When C2 Si1 Ti1 in P3m1 ((11-20) plane strained biaxially by -0.5%) is calculated with DFT-PBEsol, the volume per atom is 12 A^3/atom.
We ran DFT-PBEsol on Lu1 Os1 Y1 Zn1 in F-43m (remark: without LO-TO splitting) and found that its highest Γ-point phonon frequency is 186 1/cm.
We ran MACE-MPA-0 (machine-learned potential) on GeSi3O8 in Immm (+1.5% biaxial strain in the (001) plane) and found that its E_strained − E_unstrained is 8.785 meV per atom and its mean in-plane stress σ∥ (positive = tensile) is 10.71 GPa.
When As4 Mo3 Ta1 in Cmc2₁ is calculated with PET-MAD-S 1.6 (machine-learned potential), the volume per atom is 17 A^3/atom.
We ran DFT-PBEsol on Cd2 S3 Se1 Zn2 in P3m1 and found that its a-axis length is 3.993 Å, its lattice constant c is 13.18 Å, its density ρ is 4.846 g/cc, its avg. NN distance rNN is 2.418 Å, its d_min(Se–first shell) is 2.444 Å and its maximum distance from Se to its first-shell neighbors is 2.445 Å.
When Pb4 S1 Se3 in Pm-3m is calculated with DFT-HSE06, the computed energy band gap is 0.8 eV.
We ran DFT-PBEsol on MgSiAs2 in R-3m (+3% biaxial strain in the (0001) plane) and found that its a-axis length is 3.735 Å, its lattice constant c is 19.19 Å, its density ρ is 4.346 g/cc, its avg. NN distance rNN is 2.628 Å, its d_min(Mg–first shell) is 2.814 Å and its maximum distance from Mg to its first-shell neighbors is 2.814 Å.
When CuF2 in P42/mnm is calculated with DFT (LDA), the density of states within about 0.2 eV of the Fermi energy is 1.015 states/eV per atom and the maximum atom-resolved spin moment is 0.000 Bohr magnetons. In experiments on CuF2 (monoclinic distorted rutile, P21/c), the ordered moment is 0.75 μB (for Cu, neutron powder diffraction).
We ran PBE+D3(BJ) on Nb2 S1 Se7 W2 in P3m1 (8 GPa) and found that its ΔV/V0 is -10.21 %.
We ran DFT-PBE on B6 Co21 Fe2 in Fm-3m and found that its E_f is -0.2 eV/atom.
We ran DFT (LDA) on Ba1 Na1 Nb1 O6 Zr1 in F-43m and found that its volume per atom is 13 A^3/atom.
When Cu2 Ga1 O4 Sc1 in P-3m1 is calculated with DFT-PBEsol, the effective mass of electrons is 0.47 mₑ.
When Ge1 O6 Si2 in C2 ((001) plane strained biaxially by +2.25%) is calculated with rigid-ion Morse (force field), the volume per atom is 14 A^3/atom.
When Cl6 Pt1 Rb2 in Fm-3m (at the lattice parameters of K₂PtCl₆) is calculated with DFT (LDA), the computed energy band gap is 1.4 eV.
When a sheet of TaS2 is calculated with MS2, the computed energy band gap is 0.0 eV.
We ran DFT-PBE on Cr1 O2 Pd1 in C2/m (-2.25% biaxial strain in (010), no Poisson relaxation) and found that its net magnetization is 0.0 μB/atom.
When Ag2 Al1 Ga1 Te4 in I-4 is calculated with HSE06@PBE, the computed direct band gap is 1.497 eV.
When La1 Na1 O6 Sn2 in Fm-3m (12 GPa) is calculated with PBEsol+D3(BJ), the computed energy band gap is 1.8 eV.
When B1 Ni2 in I4/mcm ((100) plane strained biaxially by -1%) is calculated with PET-OMAD-S (machine-learned potential), the E_strained − E_unstrained is 2.108 meV per atom and the mean in-plane stress σ∥ (positive = tensile) is -3.953 GPa.
When Ag2 Ni1 Sn1 in Pm ((001) plane strained biaxially by +0.75%) is calculated with PET-OMat-S (machine-learned potential), the E_strained − E_unstrained is 0.629 meV per atom and the mean in-plane stress σ∥ (positive = tensile) is 0.779 GPa.
When Nb1 P1 in Pnma ((100) plane strained biaxially by +2.4%) is calculated with DFT-PBEsol, the volume per atom is 16 A^3/atom.
When C2 Hf1 Si1 in P3m1 is calculated with DFT-PBEsol, the volume per atom is 13 A^3/atom.
We ran MACE-MPA-0 (machine-learned potential) on NiAs-type PdSb and found that its volume per atom is 21 A^3/atom. Experimentally, it has a volume of 20.10 Å³/atom (diffraction).
When Se4 Sn3 Te2 in P-3m1 is calculated with rev-vdW-DF2, the density of states within about 0.2 eV of the Fermi energy is 0.277 states/eV per atom.